compound; symmetry; case; theory; remark; result; measured
CrOCl; -; sheet, +1% uniaxial strain in its plane, at right angles to a shortest lattice vector; PBEsol+U; -; magnetic moment per atom 1.00 μB/atom; -
Mg6O5Se; C2/m, no. 12; -; PBEsol; -; Debye temperature from elastic constants 638.9 K; -
NaF5; I41/amd; at 5 GPa; evGW0@PBEsol; -; calculated band gap 2.00 eV; -
WCrP8; C2, no. 5; -; HSE06; -; density of states N(E) averaged over approximately EF ± 0.2 eV 0.027 states/eV per atom; -
RuW2Ta; Fm-3m, no. 225; -; PET-MAD-S 1.6 (machine-learned potential); -; V/N 15.7 Å^3/atom; -
AlHf7C2N2; Pmm2, no. 25; ε_biax = +3% in the (001) plane, all other strains zero; LDA; -; density of states N(E) averaged over approximately EF ± 0.4 eV 0.521 states/eV per atom; -
Fe6CN2; P-31m; at 5 GPa; SevenNet-0 (machine-learned potential); -; V/N 9.2 Å^3/atom; -
Ir2SrO6; P-31m, no. 162; uniaxial strain ε = +2.25% along [0001]; TASK; -; magnetic moment per atom 0.23 μB/atom; -
CuAg; P4/mmm, no. 123; -; EAM (force field); "doubtful: it relaxed to a cell whose proportions differ from the given one's by over 8%; without LO-TO splitting"; maximum zone-center phonon frequency (no LO-TO splitting) 209 cm⁻¹; -
ordered BaMg2Si1.5Ge0.5O7; Pm, no. 6; -; r2SCAN; -; average distance from the Mg site to its 4 nearest neighbors 1.960 Å; -
Co4Ge; C2/c, no. 15; spin polarization neglected; HSE06; -; calculated band gap 0.00 eV; -
orthorhombic LaInO3; Pnma; -1.2% biaxial strain in the (001) plane; r2SCAN; -; "d_max from La to its first coordination shell 2.937 Å; lattice strain Δd/d0 of the (001) planes 1.185 %"; -
BaSi7P10; P1, no. 1; +1.6% equibiaxial strain in (001); HSE06; -; calculated band gap 1.47 eV; -
Pt8Rh; I4/mmm, no. 139; -; r2SCAN; -; V/N 15.1 Å^3/atom; -
AuC4P3; Ima2; -; r²SCAN+D3(BJ); -; "mass density 3.714 g/cm³; nearest-neighbor distance averaged over all atoms 1.585 Å; a-axis length 8.048 Å; b-axis length 10.99 Å; lattice parameter c 6.833 Å; average distance from the Au site to its 5 nearest neighbors 2.535 Å"; -
cubic perovskite VCaO3; -; -; SCAN; -; "density of states N(E) averaged over approximately EF ± 0.2 eV 0.304 states/eV per atom; spin polarization near the Fermi level 67.33 %"; -
Al3B4N6As; R3m, no. 160; ε_biax = +1.6% in the (0001) plane, all other strains zero; r2SCAN; doubtful: a label or description may not fit the structure that was computed; d_max from As to its first coordination shell 1.954 Å; -
Pb5BeS3Se3; P3m1; -; r2SCAN; -; V/N 31.9 Å^3/atom; -
ordered ZnSe0.2Te0.8; I-4, no. 82; -; PBEsol; -; V/N 26.8 Å^3/atom; -
VNbF6; Fm-3m, no. 225; -; SCAN; not the ground state; "density of states N(E) averaged over approximately EF ± 0.2 eV 0.853 states/eV per atom; spin polarization near the Fermi level -98.71 %; largest atomic spin magnetic moment 2.498 μ_B"; -
Pd5Ag2Te; I4mm; +2.4% uniaxial strain along [001], other dimensions held; PBEsol; -; "density of states N(E) averaged over approximately EF ± 0.2 eV 0.512 states/eV per atom; total energy per atom referenced to zero strain 5.559 meV per atom; stress along the uniaxial loading direction (positive for tension) 4.417 GPa"; -
Sc2Ni9Ga; P4/mmm; +1.2% biaxial strain in the (001) plane; PBEsol; -; "density of states N(E) averaged over approximately EF ± 0.4 eV 0.997 states/eV per atom; spin polarization near the Fermi level -19.26 %; largest atomic spin magnetic moment 0.288 μ_B; total energy per atom referenced to zero strain 1.833 meV per atom; mean in-plane normal stress in the tension-positive convention 2.070 GPa"; -
Zr2N2O; I4/mmm, no. 139; +1% equibiaxial strain in (100); PET-OMat-S (machine-learned potential); -; "total energy per atom referenced to zero strain 1.778 meV per atom; mean in-plane normal stress in the tension-positive convention 1.590 GPa"; -
ordered Ba0.5Ca0.5TiO3; Pmm2, no. 25; -2.4% equibiaxial strain in (100); rigid-ion Morse (force field); doubtful; V/N 11.8 Å^3/atom; -
Zn2LaBiO6; R-3; -; PBEsol; -; "Voigt–Reuss–Hill shear modulus 45.67 GPa; Young's modulus (Voigt–Reuss–Hill average) 122.7 GPa; stiffness matrix element C11 220.4 GPa; stiffness matrix element C12 108.0 GPa; stiffness matrix element C13 88.22 GPa"; -
Ga6InP3As4; R3m, no. 160; +1% equibiaxial strain in (0001); r2SCAN; -; lattice strain Δd/d0 of the (0001) planes -0.436 %; -
MgVO3; Cmcm; -1% biaxial strain in the (010) plane; r2SCAN; -; V/N 13.7 Å^3/atom; unstrained MgVO3 (Cmmm): volume = 13.88 Å³/atom (diffraction)
C6H12N4O8Ge; P-1, no. 2; -; rVV10; doubtful; a-axis length 6.980 Å; -
In4NiPd; P4/mmm, no. 123; cell parameters taken from PdAuIn4; PBEsol+DMFT; -; "largest persistent d-electron local moment in the paramagnet 0.048 μ_B; largest instantaneous d-electron local moment 0.964 μ_B; quasiparticle mass enhancement 1.127"; -
MgRuGa; Cmcm; -; SCAN; -; density of states N(E) averaged over approximately EF ± 0.2 eV 0.416 states/eV per atom; -
NbCo4Al3; P4/mmm; -; LDA; -; V/N 11.5 Å^3/atom; -
C24H20Si; P-421c, no. 114; +1% equibiaxial strain in (110); HSE06+D3; -; lattice strain Δd/d0 of the (110) planes -1.835 %; -